Computed values

formula & space group & method & result & experiment \\
\hline
Pt$_{2}$Pd$_{4}$In & C2/m & PET-MAD-S 1.6 (machine-learned potential) & shear modulus (Hill average) 48.42 GPa; Young's modulus (Hill average) 133.0 GPa; Poisson's ratio (Hill average) 0.373; longitudinal speed of sound in a polycrystal 4.111 km/s; transverse speed of sound in a polycrystal 1.850 km/s; elastic Debye temperature 248.6 K & - \\
Ni$_{5}$Cu$_{2}$Au$_{2}$ & Immm & MACE-MPA-0 (machine-learned potential) & shear modulus (Hill average) 58.83 GPa; Young's modulus (Hill average) 156.9 GPa; highest zone-centre vibration of the computed cell 224.9 cm⁻¹; energy of mixing from Ni5Cu4 and Ni5Au4 in the I4/mmm structure -3.318 meV/atom; Poisson's ratio (Hill average) 0.334; longitudinal speed of sound in a polycrystal 4.469 km/s & - \\
YAgSTe & P2$_{1}$ & MACE-MPA-0+D3(BJ) (machine-learned potential) & shear modulus (Hill average) 24.46 GPa; Young's modulus (Hill average) 64.11 GPa; highest zone-centre vibration of the computed cell 252.8 cm⁻¹; Poisson's ratio (Hill average) 0.310; longitudinal speed of sound in a polycrystal 3.849 km/s; transverse speed of sound in a polycrystal 2.018 km/s & - \\
ordered SrTe$_{1.5}$Se$_{1.5}$ & Cm & PET-OMat-S (machine-learned potential) & shear modulus (Hill average) 8.80 GPa; Young's modulus (Hill average) 24.04 GPa; highest zone-centre vibration of the computed cell 189.9 cm⁻¹; energy of mixing from SrTe3 and SrSe3 in the P-421m structure -43.77 meV/atom; Poisson's ratio (Hill average) 0.365; longitudinal speed of sound in a polycrystal 2.724 km/s & - \\
TaMo5 & P-3m1 & EAM (force field) & shear modulus (Hill average) 114.1 GPa; Young's modulus (Hill average) 298.3 GPa; elastic constant C11 408.1 GPa; elastic constant C12 181.4 GPa; elastic constant C13 184.7 GPa; elastic constant C33 406.1 GPa & - \\
Sc$_{3}$Ti$_{5}$N$_{8}$ & R$\bar{3}$m & SevenNet-0 (machine-learned potential) & shear modulus (Hill average) 116.2 GPa; Young's modulus (Hill average) 300.3 GPa; elastic constant C11 391.7 GPa; elastic constant C12 158.2 GPa; elastic constant C13 177.9 GPa; elastic constant C33 357.4 GPa & - \\
Fe3Co5 & P3m1 & MEAM (force field) & shear modulus (Hill average) 73.04 GPa; Young's modulus (Hill average) 195.2 GPa; elastic constant C11 292.7 GPa; elastic constant C12 153.4 GPa; elastic constant C13 135.3 GPa; elastic constant C33 355.5 GPa & - \\
NbPd$_{3}$ & P6$_{3}$/mmc & PET-OMat-S (machine-learned potential) & shear modulus (Hill average) 79.18 GPa; Young's modulus (Hill average) 208.9 GPa; elastic constant C11 328.4 GPa; elastic constant C12 149.2 GPa; elastic constant C13 113.6 GPa; elastic constant C33 327.3 GPa & - \\
copper indium sulfide & Pna2$_{1}$ & PET-OMat-S (machine-learned potential) & shear modulus (Hill average) 24.75 GPa; Young's modulus (Hill average) 65.78 GPa; Poisson's ratio (Hill average) 0.329; longitudinal speed of sound in a polycrystal 4.578 km/s; transverse speed of sound in a polycrystal 2.311 km/s; elastic Debye temperature 276.5 K & CuInS2 (I-42d): Debye temperature = 273 K (calorimetric, low-temperature heat capacity) \\
U$_{3}$RuRh$_{2}$Sn$_{3}$ & P$\bar{6}$ & PET-OMat-S (machine-learned potential) & shear modulus (Hill average) 35.87 GPa; Young's modulus (Hill average) 98.14 GPa; highest zone-centre vibration of the computed cell 209.6 cm⁻¹; energy of mixing from URuSn and URhSn in the P31m structure -8.866 meV/atom; Poisson's ratio (Hill average) 0.368; longitudinal speed of sound in a polycrystal 3.769 km/s & - \\
Ba2SrMg3O6 & C2 & HSEsol & shear modulus (Hill average) 43.68 GPa; Young's modulus (Hill average) 113.3 GPa; highest zone-centre vibration of the computed cell 663.9 cm⁻¹; energy of mixing from BaMgO2 and SrMgO2 in the P3121 structure 3.641 meV/atom; Poisson's ratio (Hill average) 0.297; longitudinal speed of sound in a polycrystal 5.718 km/s & - \\
Mg$_{2}$Y$_{3}$In & P$\bar{3}$m1 & PET-MAD-S 1.6 (machine-learned potential) & shear modulus (Hill average) 29.09 GPa; Young's modulus (Hill average) 72.98 GPa; elastic constant C11 102.8 GPa; elastic constant C12 28.89 GPa; elastic constant C13 17.79 GPa; elastic constant C33 111.6 GPa & - \\
TiTaNi$_{2}$Si$_{4}$ & Pmm2 & MACE-MPA-0 (machine-learned potential) & shear modulus (Hill average) 66.89 GPa; Young's modulus (Hill average) 176.8 GPa; highest zone-centre vibration of the computed cell 327.1 cm⁻¹; Poisson's ratio (Hill average) 0.321; longitudinal speed of sound in a polycrystal 6.000 km/s; transverse speed of sound in a polycrystal 3.078 km/s & - \\
Cu$_{8}$TiPt$_{2}$ & Cm & PET-OMat-S (machine-learned potential) & shear modulus (Hill average) 50.87 GPa; Young's modulus (Hill average) 137.8 GPa; highest zone-centre vibration of the computed cell 263.1 cm⁻¹; energy of mixing from Cu8Ti3 and Cu8Pt3 in the C2/m structure -42.37 meV/atom; Poisson's ratio (Hill average) 0.355; longitudinal speed of sound in a polycrystal 4.536 km/s & - \\
MnGaAl & Amm2 & MACE-MPA-0 (machine-learned potential) & shear modulus (Hill average) 54.41 GPa; Young's modulus (Hill average) 134.7 GPa; Poisson's ratio (Hill average) 0.238; longitudinal speed of sound in a polycrystal 5.564 km/s; transverse speed of sound in a polycrystal 3.263 km/s; elastic Debye temperature 423.7 K & - \\
Be2SnSiAs4 & I-4 & GGA-PBEsol & shear modulus (Hill average) 48.89 GPa; Young's modulus (Hill average) 120.1 GPa; elastic constant C11 121.6 GPa; elastic constant C12 51.13 GPa & - \\
Ta5Pt & Cmmm & MACE-MPA-0 (machine-learned potential) & shear modulus (Hill average) 61.54 GPa; Young's modulus (Hill average) 169.1 GPa; Poisson's ratio (Hill average) 0.374; longitudinal speed of sound in a polycrystal 4.231 km/s; transverse speed of sound in a polycrystal 1.897 km/s; elastic Debye temperature 244.0 K & - \\
AgBGeO$_{4}$ & I$\bar{4}$ & MACE-MPA-0+D3(BJ) (machine-learned potential) & shear modulus (Hill average) 32.01 GPa; Young's modulus (Hill average) 87.90 GPa; elastic constant C11 182.7 GPa; elastic constant C12 84.23 GPa; elastic constant C13 94.11 GPa; elastic constant C33 135.6 GPa & - \\
Co$_{2}$GaSn$_{3}$ & Fmm2 & PET-OMat-S (machine-learned potential) & shear modulus (Hill average) 52.71 GPa; Young's modulus (Hill average) 135.3 GPa; highest zone-centre vibration of the computed cell 233.4 cm⁻¹; Poisson's ratio (Hill average) 0.284; longitudinal speed of sound in a polycrystal 4.511 km/s; transverse speed of sound in a polycrystal 2.479 km/s & - \\
ScAgTiSeS3 & C2/m & PET-OMAD-S (machine-learned potential) & shear modulus (Hill average) 20.87 GPa; Young's modulus (Hill average) 57.24 GPa; highest zone-centre vibration of the computed cell 360.5 cm⁻¹; energy of mixing from ScAgTiS4 and ScAgTiSe4 in the Imma structure 7.165 meV/atom; Poisson's ratio (Hill average) 0.371; longitudinal speed of sound in a polycrystal 4.841 km/s & - \\
CsRbPdSe$_{2}$ & C2/m & r²SCAN & shear modulus (Hill average) 11.97 GPa; Young's modulus (Hill average) 31.57 GPa; energy of mixing from Rb2PdSe2 and Cs2PdSe2 in the Immm structure 6.770 meV/atom; Poisson's ratio (Hill average) 0.318; longitudinal speed of sound in a polycrystal 2.960 km/s; transverse speed of sound in a polycrystal 1.528 km/s & - \\
ordered In$_{0.5}$Ga$_{0.5}$Al$_{5}$N$_{5}$As & P1 & PET-OMat-S (machine-learned potential) & shear modulus (Hill average) 72.72 GPa; Young's modulus (Hill average) 185.2 GPa; highest zone-centre vibration of the computed cell 727.8 cm⁻¹; energy of mixing from GaAl5N5As and InAl5N5As in the Cm structure 0.102 meV/atom; Poisson's ratio (Hill average) 0.274; Vickers hardness (empirical estimate) 10.98 GPa & - \\
ordered BaMgSi$_{0.25}$Ge$_{0.75}$ & Pm & MACE-MPA-0 (machine-learned potential) & shear modulus (Hill average) 17.87 GPa; Young's modulus (Hill average) 45.67 GPa; highest zone-centre vibration of the computed cell 236.5 cm⁻¹; energy of mixing from BaMgSi and BaMgGe in the Pnma structure -0.895 meV/atom; Poisson's ratio (Hill average) 0.278; longitudinal speed of sound in a polycrystal 3.682 km/s & - \\
ordered W$_{0.625}$Mo$_{0.375}$ & R32 & EAM (force field) & shear modulus (Hill average) 127.3 GPa; Young's modulus (Hill average) 331.5 GPa; elastic constant C11 441.7 GPa; elastic constant C12 188.8 GPa; elastic constant C13 209.1 GPa; elastic constant C33 417.6 GPa & - \\